First-principles data

Q: What does HSE06 give for CrTiSi3C5 in P3m1 (+0.5% biaxial strain in the (0001) plane)?
A: The maximum site-projected spin moment is 2.116 Bohr magnetons, the E(ε) − E(0) is 0.789 meV atom⁻¹ and the average in-plane stress (σ_xx + σ_yy)/2 (tensile > 0) is 2.291 GPa.

Q: What does PET-MAD-S 1.6 (machine-learned potential) give for LiPRhSc in F4̄3m?
A: The ΔH_f is -0.93 eV per atom.

Q: What does EAM (force field) give for AlTa₈ in I4/mmm (+1% biaxial strain parallel to (001))?
A: The E(ε) − E(0) is 2.221 meV atom⁻¹ and the average in-plane stress (σ_xx + σ_yy)/2 (tensile > 0) is 1.964 GPa.

Task: estimate the vdW-DF3-opt1 result for ReSSe₃W in Pmn2₁.
Answer: calculated electronic band gap 0.00 eV

Q: What does r2SCAN give for Al₅InSb₆ in R3?
A: The incompressibility is 54 GPa.

Q: What does SCAN+rVV10 give for GdO₂Sc in R3̄m (external pressure of 12 GPa)?
A: The magnetic moment per atom is 1.75 μ_B/atom.

Task: estimate the HSE12s result for MoP in P6̄m2 (remark: without LO-TO splitting).
Answer: highest phonon wavenumber at q = 0 (without LO–TO splitting) 429 cm⁻¹
Experimentally, it has a highest zone-centre phonon of 409 cm⁻¹ (single crystal, Raman at room temperature).

Task: estimate the PET-OMat-S (machine-learned potential) result for Ag₂Ta in Cmcm (remark: without LO-TO splitting).
Answer: highest phonon wavenumber at q = 0 (without LO–TO splitting) 178 cm⁻¹

Q: What does OFR2 give for AuCuSr₂ in Amm2 (remark: doubtful: it includes the strain energy of another functional's geometry)?
A: The ΔH_f is -0.41 eV per atom.

Q: What does PBEsol give for Cu₂Pd₂Sn in I4mm?
A: The density of states within about 0.2 eV of the Fermi energy is 0.386 states/eV per atom, the elastic tensor component C11 is 143.6 GPa, the elastic tensor component C12 is 156.8 GPa, the elastic tensor component C13 is 134.7 GPa, the elastic tensor component C33 is 204.0 GPa and the elastic tensor component C44 is 54.17 GPa.

Task: estimate the WC result for Pd₅Ti in Cmmm.
Answer: calculated electronic band gap 0.00 eV

Task: estimate the SCAN result for O₄SiTi in P6₃mc (remark: doubtful).
Answer: reciprocal of the direction-averaged inverse hole effective mass 1.780 m0